[r2SCAN] YN (space group #194), spin polarization neglected: volume = 17.1 Å³ per atom [experiment: YN (Fm-3m): volume = 14.65 Å³/atom (diffraction)]
[r2SCAN] Cs₄Cd₃ (space group #176): volume = 72.1 Å³ per atom
[r2SCAN+rVV10] NaSnSb (space group #186): volume = 31.2 Å³ per atom
[rev-vdW-DF2] NbMoTe₂Se₂ (space group #187): volume = 23.1 Å³ per atom